Simulation summary

W₂IrCu (Cmmm) by optB88-vdW => volume per atom 14.6 A^3/atom
Cs4TlI5 (I4) by PBEsol => volume per atom 52.8 A^3/atom
BaMg2AgZn (I4mm) by HSE06 => volume per atom 27.0 A^3/atom
Si2GeSn (Cm), -1.5% uniaxial strain along [010] by GFN1-xTB (tight binding) => volume per atom 24.2 A^3/atom
Pb5S2Se2Te (R3m), -1% uniaxial strain along [0001] by AM05 => volume per atom 28.3 A^3/atom
Na₂CaGeCl₆ (R3), under an applied pressure of 1 GPa by LDA => volume per atom 23.2 A^3/atom
HgZn4Te5 (R3m), at 1 GPa by LDA => volume per atom 28.7 A^3/atom
Ag₂SnPbBr₆ (Cm), +1% isotropic strain within the (001) plane by PBEsol => volume per atom 35.2 A^3/atom
ZnRhF₆ (R-3), +0.8% isotropic strain within the (0001) plane by HISS => volume per atom 13.1 A^3/atom
Mg₂BeHgTe₄ (P-42m) by PBEsol => volume per atom 30.4 A^3/atom
CoPt4Zn (P4/mmm) by PBEsol => volume per atom 14.0 A^3/atom
TiCoPtGa (I-4m2), at 4 GPa by PBEsol => volume per atom 13.1 A^3/atom
BaSrSnGe (Amm2) by r2SCAN+D3(BJ)-ATM+SOC => volume per atom 33.8 A^3/atom
zinc-blende CdTe (F-43m) by PET-OMAD-S+D3(BJ) (machine-learned potential) => volume per atom 33.0 A^3/atom [experiment: volume = 34.01 Å³/atom (diffraction)]
Re₄S₄Te₃Se (R3m), -0.5% isotropic strain within the (0001) plane by PBEsol => volume per atom 20.2 A^3/atom
CdPtSn (F-43m) by WC => volume per atom 21.7 A^3/atom
HgCu4 (I4/m) by PET-OMAD-S (machine-learned potential) => volume per atom 13.0 A^3/atom
Rb₂AuCl (Fm-3m) by LDA => volume per atom 29.0 A^3/atom
PbGaAlS₄ (P4/nbm) by CAM-B3LYP => volume per atom 24.2 A^3/atom
In₂Ga₂AsSb₃ (P-4m2) by PBEsol => volume per atom 29.9 A^3/atom
KAuS₃ (C2/c) by r²SCAN => volume per atom 27.2 A^3/atom
Ba₃Lu₂O₇ (I4/mmm), +1% isotropic strain within the (110) plane by HSE06 => volume per atom 17.1 A^3/atom
Li₂ZnBr₄ (P-42m) by r²SCAN => volume per atom 27.3 A^3/atom [experiment: Li2ZnBr4 (Pnma): volume = 24.79 Å³/atom (diffraction)]
CuAl (P4/mmm) by HSE03 (remark: doubtful: this method may have relaxed the cell to another structure than the given one) => volume per atom 13.5 A^3/atom [experiment: CuAl (C2/m): volume = 14.03 Å³/atom (diffraction)]